{"compound": "HfZrTiO6", "space_group": "No. 156", "method": "MACE-MPA-0 (machine-learned potential)", "remark": "without LO-TO splitting", "ω_max(Γ) [1/cm]": 632}
{"compound": "olivine LiCdPO4", "method": "GGA-PBEsol", "lattice constant a [Å]": 10.76, "b lattice parameter [Å]": 6.288, "c-axis lattice parameter [Å]": 4.792, "ρ_calc [g/cc]": 4.390, "average nearest-neighbor distance [Å]": 1.726}
{"compound": "Al5Ga3Te4Se4", "system": "sheet, biaxially strained in plane by +0.8%", "method": "GGA-PBEsol", "remark": "doubtful", "E_vac − E_CBM [eV]": 3.97}
{"compound": "CdHgSTe", "space_group": "No. 156", "system": "under biaxial strain of +0.8% in the (0001) plane", "method": "Stillinger-Weber (force field)", "strain energy [meV atom⁻¹]": 1.060, "mean in-plane normal stress in the tension-positive convention [GPa]": 0.731}
{"compound": "MgNb2O6", "space_group": "P-421m", "system": "+1.5% uniaxial strain along [110]", "method": "GGA-PBE", "strain energy [meV atom⁻¹]": 2.450, "tension-positive uniaxial stress [GPa]": 4.737}
{"compound": "Zn4Te2SSe", "space_group": "No. 38", "system": "at 4 GPa", "method": "TASK", "computed energy gap [eV]": 2.29}
{"compound": "TaW4", "space_group": "No. 12", "system": "under biaxial strain of +2.4% in the (001) plane", "method": "GGA-PBE", "volume [Å^3/atom]": 16.8}
{"compound": "RuTiV2O8", "space_group": "No. 8", "system": "at the lattice parameters of HfTiV2O8", "method": "GGA-PBEsol", "average nearest-neighbor distance [Å]": 1.837, "mean distance d_avg of the 6 nearest atoms from the Ru site [Å]": 2.010}
{"compound": "Hf3ZrO8", "space_group": "P-4m2", "system": "+2% biaxial strain in the (100) plane", "method": "GLLB-SC", "reciprocal of the direction-averaged inverse hole effective mass [m0]": 1.765}
{"compound": "MnCoPtNi", "space_group": "Pmmm", "method": "GGA-PBEsol", "maximum distance from Pt to its first-shell neighbors [Å]": 2.579}
{"compound": "KAgBr2", "space_group": "No. 164", "method": "r²SCAN", "volume [Å^3/atom]": 29.3}
{"compound": "Mo4Se7S", "system": "sheet, -1% biaxial strain in its plane", "method": "GGA-PBE", "electron band mass [m0]": 0.89}
{"compound": "PtNi3", "space_group": "No. 47", "system": "+0.8% [010] uniaxial strain", "method": "WC", "volume [Å^3/atom]": 11.8}
{"compound": "Y2Sc3N5", "space_group": "No. 12", "system": "+1.5% [100] uniaxial strain", "method": "GGA-PBEsol", "volume [Å^3/atom]": 12.6}
{"compound": "Cd2ZnTe3", "space_group": "No. 8", "system": "ordered variant in Cm", "method": "bond-order (force field)", "volume [Å^3/atom]": 31.7}
{"compound": "BaFe2PbO6", "space_group": "P4/mmm", "system": "on the lattice of SrFe2PbO6", "method": "AM05", "density of states N(E) averaged over approximately E_F ± 0.2 eV [states/eV per atom]": 0.241, "electron spin polarization in an energy window around E_F [%]": -7.91, "maximum local spin moment [μ_B]": 2.911}
{"compound": "CuGaW2O8", "space_group": "No. 3", "method": "GGA-PBE", "d_min(Ga–first shell) [Å]": 1.993, "maximum distance from Ga to its first-shell neighbors [Å]": 2.080}
{"compound": "MoSeTe", "space_group": "No. 160", "system": "+2.25% shear, axes [1-100] and [11-20]", "method": "PBE+D3(BJ)", "strain energy [meV atom⁻¹]": 2.101, "shear stress [GPa]": 1.366}
{"compound": "PbSi3C", "space_group": "No. 12", "system": "at 8 GPa", "method": "DFT-LDA", "volume [Å^3/atom]": 15.8}
{"compound": "NbV4C3", "space_group": "No. 194", "system": "at 5 GPa", "method": "rSCAN", "density of states N(E) averaged over approximately E_F ± 0.4 eV [states/eV per atom]": 0.592}
{"compound": "zinc metasilicate", "space_group": "No. 155", "system": "+2.4% [0001] uniaxial strain", "method": "GGA-PBE", "strain energy [meV atom⁻¹]": 5.711, "tension-positive uniaxial stress [GPa]": 8.652}
{"compound": "InBN2", "space_group": "P-4m2", "method": "PET-MAD-S 1.6 (machine-learned potential)", "volume [Å^3/atom]": 9.9}
{"compound": "MnPtNi6", "space_group": "No. 123", "method": "r²SCAN", "density of states N(E) averaged over approximately E_F ± 0.2 eV [states/eV per atom]": 1.051, "electron spin polarization in an energy window around E_F [%]": -70.67, "maximum local spin moment [μ_B]": 3.695}
{"compound": "perovskite magnesium metagermanate", "space_group": "No. 62", "method": "GGA-PBEsol", "maximum distance from Mg to its first-shell neighbors [Å]": 2.101}
{"compound": "TiTaGe2", "space_group": "R-3m", "method": "GGA-PBEsol", "computed energy gap [eV]": 0.00}
{"compound": "Cu2InGaO4", "space_group": "No. 10", "method": "r²SCAN", "electron band mass [m0]": 0.50}
{"compound": "AlGa3SbP3", "space_group": "No. 160", "system": "at the lattice parameters of AlGa3AsP3", "method": "GGA-PBE", "reciprocal of the direction-averaged inverse hole effective mass [m0]": 0.202}
{"compound": "SrAg2Si2", "space_group": "No. 139", "system": "at 2 GPa", "method": "GGA-PBE", "volume change [%]": -2.587}
{"compound": "rhombohedral silver bismuth selenide", "space_group": "No. 166", "method": "PET-OMat-S (machine-learned potential)", "volume [Å^3/atom]": 25.2, "measured": "volume = 24.77 Å³/atom (diffraction)"}
{"compound": "zeta′-Au5Sn", "system": "-3% [1-100] uniaxial strain", "method": "GGA-PBE", "mean lateral strain ε_lat [%]": 1.270}
{"compound": "GaAlNSb", "space_group": "No. 26", "method": "PET-OMat-S (machine-learned potential)", "arithmetic mean of the Voigt and Reuss shear moduli [GPa]": 26.65, "Hill-averaged Young's modulus [GPa]": 71.65, "isotropic Poisson ratio (VRH)": 0.344, "longitudinal sound speed in the polycrystalline material [km s⁻¹]": 4.654, "polycrystalline shear wave velocity [km s⁻¹]": 2.269, "elastic-constant Debye temperature T_D [K]": 286.2}
{"compound": "AgCuAl2", "space_group": "Imm2", "system": "on the lattice of NiCuAl2", "method": "r²SCAN", "density of states N(E) averaged over approximately E_F ± 0.2 eV [states/eV per atom]": 0.204, "average Fermi velocity [10⁵ m/s]": 8.657}